DFT results

| compound | symmetry | system | method | theoretical band gap [eV] | measured |
|---|---|---|---|---|---|
| monoclinic ZrSi2O6 | C2 | - | r²SCAN | 5.84 | - |
| c-boron nitride | - | P = 1.5 GPa | optB88-vdW | 4.74 | BN (cubic, F-43m) at ambient pressure: band gap 6.4 eV |
| rock-salt cesium fluoride | - | P = 2 GPa | HSE06@PBE | 7.62 | CsF (Fm-3m) at ambient pressure: band gap 9.9 eV |
| trigonal HfSSe | P3m1 | +4.5% axial strain along [0001] at fixed cross-section | PBE0@PBE | 1.97 | - |